DFT results

According to r²SCAN, hexagonal SrLa2Cu3Ag3 [#189] (uniaxially strained by +1.6% along [11-20]) has an electronic DOS in a window of about ±0.2 eV centered on the Fermi energy of 0.625 states/eV per atom, a strain energy of 0.750 meV/atom and a stress along the uniaxial loading direction (positive for tension) of 0.598 GPa.
At the r²SCAN level, cubic TaTiW2 [#221] shows a mean atomic volume of 16.4 Å³ per atom.
At the GGA-PBEsol level, Ga3AlSb4 [Cm] shows a mean atomic volume of 28.8 Å³ per atom.
According to GGA-PBEsol, rhombohedral NaFe2BiO6 [#146] (spin polarisation off) has a mean atomic volume of 10.0 Å³ per atom.
According to r²SCAN, monoclinic Li4CdN2 [#12] ((0001)-plane biaxial strain: +2.4%) has a mean atomic volume of 11.4 Å³ per atom.
At the PET-OMat-S (machine-learned potential) level, orthorhombic MgAl2Se4 [#46] (C2 site ordering) shows a shear sound speed (polycrystalline) of 2.402 km/s and a θ_D from the mean sound velocity of 269.6 K.
According to r²SCAN, LT-TiPtGe (under +3.6% shear between [001] and [110]) has an orientationally averaged effective hole mass (harmonic average) of 0.606 mₑ, a strain energy of 6.279 meV/atom and a shear stress of 3.182 GPa.
According to r²SCAN, orthorhombic ordered Cd0.2Hg0.8S0.2Te0.8 [#44] has a ρ_calc of 7.243 g cm⁻³, a mean nearest-neighbour distance of 2.768 angstrom, a cell parameter a of 4.572 angstrom, a cell parameter along the b axis of 4.577 angstrom, a unit cell dimension c of 31.93 angstrom and an avg. NN distance at the Cd site (4 neighbors) of 2.718 angstrom.
At the PET-OMat-S (machine-learned potential) level, orthorhombic VCr [#74] shows a mean atomic volume of 12.4 Å³ per atom.
According to PET-OMat-S (machine-learned potential), tetragonal Ni5TlAs [#123] (remark: without LO-TO splitting) has a highest-frequency Γ mode without LO–TO splitting of 286 cm^-1.
At the GGA-PBEsol level, orthorhombic CuAgSb2Se4 [#31] shows a calculated band-gap energy of 0.58 eV.
According to vdW-DF, Na5H4F [R-3m] (+1% biaxial strain in the (0001) plane) has a mean atomic volume of 14.5 Å³ per atom.
At the TM level, PdS2 [Pnnm] (+3.6% biaxial strain in the (100) plane, other dimensions held) shows an electronic DOS in a window of about ±0.2 eV centered on the Fermi energy of 0.595 states/eV per atom, a strain energy of 28.03 meV/atom and a mean in-plane stress σ_∥ (positive = tensile) of 6.598 GPa.
At the PBE0 level, monoclinic InBiSb2S3Te3 [#8] (100% unlike-species pairs, Cm ordering) (remark: doubtful) shows a refractive index n (λ = 589 nm) of 5.594.
According to HSE06+D3, rhombohedral H6SeSBr2 [#160] ((0001)-plane biaxial strain: -1%) has a calculated lowest direct bandgap of 5.604 eV and an orientationally averaged effective hole mass (harmonic average) of 0.786 mₑ.
According to GGA-PBEsol, monoclinic ScMnF5 [#15] has a calculated band-gap energy of 2.41 eV.
According to SevenNet-l3i5 (machine-learned potential), InAlPBi [P3m1] has a c44 of 16.84 GPa, a Poisson's ratio (Voigt–Reuss–Hill average) of 0.314, a polycrystalline P-wave velocity of 3.607 km/s, a shear sound speed (polycrystalline) of 1.880 km/s and a θ_D from the mean sound velocity of 201.2 K.
At the r²SCAN level, Ag2CdSiS4 [I-42m] shows an average electron effective mass of 0.21 mₑ.
According to r²SCAN, NbMoCr3C2 [Cm] (-1% uniaxial strain along [001]) has a cell parameter a of 8.553 angstrom, a cell parameter along the b axis of 2.930 angstrom, a unit cell dimension c of 6.569 angstrom, a ρ_calc of 8.188 g cm⁻³, a mean nearest-neighbour distance of 2.128 angstrom and a d_min(Cr–first shell) of 2.035 angstrom.
At the HSE level, orthorhombic Hf4IrZn3 [#47] shows a mean atomic volume of 17.8 Å³ per atom.
At the vdW-DF2 level, ZrTiN2 [C2] shows a calculated band-gap energy of 0.00 eV.
According to PBEsol+DMFT, cubic ordered Zr0.5Ti0.5Co [#225] has a largest persistent d-electron local moment in the paramagnet of 0.513 Bohr magnetons, a largest equal-time local magnetic moment of any d shell of 1.617 Bohr magnetons and a ratio of the quasiparticle effective mass to the band mass of 1.716.
According to PET-MAD-S 1.6 (machine-learned potential), monoclinic TaHfC2 [#12] has a G_H of 156.4 GPa, a Hill-averaged Young's modulus of 384.7 GPa, a Poisson's ratio (Voigt–Reuss–Hill average) of 0.230, a polycrystalline P-wave velocity of 5.729 km/s, a shear sound speed (polycrystalline) of 3.394 km/s and a θ_D from the mean sound velocity of 492.6 K. Experiment gives TaHfC2 (alloy, Fm-3m) a Young's modulus of 559.3 GPa.
According to GGA-PBEsol, GaAl3AsSb3 [P3m1] (-1% biaxial strain in the (10-10) plane) has a calculated band-gap energy of 0.00 eV.
According to MACE-MPA-0 (machine-learned potential), orthorhombic Pt3CuNi4 [#25] has a B_0 of 211 GPa.
At the PBEsol+D3 level, monoclinic ordered RbSr0.5Ca0.5As0.5P0.5 [#6] shows a calculated lowest direct bandgap of 1.183 eV.
At the mBEEF level, TiNbN2 [P4/mmm] shows an electronic DOS in a window of about ±0.2 eV centered on the Fermi energy of 0.455 states/eV per atom and an average Fermi velocity of 8.043 10⁵ m/s.
According to PET-OMat-S+D3(BJ) (machine-learned potential), Xe [Fmmm] has an energy relative to the body-centred cubic (bcc) structure of 7.25 meV/atom.
At the SCAN level, rhombohedral CaInI3 [#160] shows a calculated band-gap energy of 3.70 eV.
According to TM, monoclinic NiAg5In4 [#12] has an enthalpy of formation of 0.06 eV per atom.
According to r²SCAN, monoclinic PtAuO2 [#10] has a mean atomic volume of 14.2 Å³ per atom.
According to r2SCAN+D3(BJ), C24H20Si [P-421c] (-0.5% biaxial strain in the (110) plane) has an average electron effective mass of 1.81 mₑ.